Computed values

MnTa$_2$Te$_6$ (space group C2/m, #12) by r2SCAN+rVV10 => B$_0$ 38 GPa
La$_3$ZnSi$_3$ (space group Imm2, #44) by DFT-r2SCAN => magnetic moment per atom 0.00 μB per atom
CsCl-type LiPd (space group Pm$\bar{3}$m, #221) by DFT-PBEsol => modulus of elasticity in shear 30 GPa, elastic modulus (E) 82 GPa
Bi$_2$Ge$_3$O$_9$ (space group P6$_3$/m, #176), $\mathrm{Mg_{Ge}}$ center by r2SCAN, against HSE06's band edges => ionization energy of the deepest defect level, measured from the nearer band edge 1.45 eV
CaMg$_8$Zn$_{15}$S$_{24}$ (space group P1, #1) by DFT-r2SCAN => volume per atom 21.0 Å^3/atom
Na$_2$Zn$_2$S$_3$ (space group C2/c, #15) by the study of doping limits (r2SCAN+rVV10, against HSE06's band edges) => n-type doping limit below the conduction band minimum 0.72 eV, E$_F$ − E$_V$ at the p-type doping limit 0.64 eV
CaAg$_2$Ge$_2$ (space group I4/mmm, #139) by DFT-r2SCAN => ΔH$_f$ -0.32 eV per atom
Ag$_2$HgSiSe$_4$ (space group I$\bar{4}$, #82) by r2SCAN+rVV10 => calculated density 6.20 g/cm³, formation energy with respect to competing phases 20 meV/atom, E$_{coh}$ per atom 3.13 eV per atom
CaLaNi2Si2 (space group P-3m1), (01-12) surface by DFT-r2SCAN (remark: on (01−12), nearest to La and Ni) => r2SCAN E$_{act}$ for NH$_3$_ads dissociation 0.77 eV, r2SCAN TS energy for NH$_3$ dissociation relative to the gas-phase molecule and clean surface -0.02 eV
β-Sn (space group I41/amd), (101) surface by DFT-r2SCAN => surface formation energy 0.46 J/m² [observed: Sn (I41/amd): mean surface energy 0.69 J/m²]
Au2InBi (space group Pm) by DFT-r2SCAN => ΔH$_f$ -0.11 eV per atom
KZr$_5$Te$_{10}$ (space group P$\bar{1}$, #2) by r2SCAN+rVV10 => volume per atom 36.9 Å^3/atom
Ti3NbC (space group C2/m), interstitial O by DFT-r2SCAN => O binding energy (one added atom) 5.96 eV, volume occupied by a single inserted O atom 1.4 Å³, difference in total cell magnetic moment (with minus without one interstitial O atom) 0.00 μB
PdSe2 (space group C2/c) by r2SCANh => theoretical band gap 0.75 eV [observed: PdSe2 (Pbca): band gap 0.4 eV (powder, resistivity)]
Rh7Pt5 (space group C2/m), (100) surface by DFT-r2SCAN => work function Φ 5.32 eV
Ti4N3 (space group C2/m), (101) surface by DFT-r2SCAN => surface formation energy 1.82 J/m²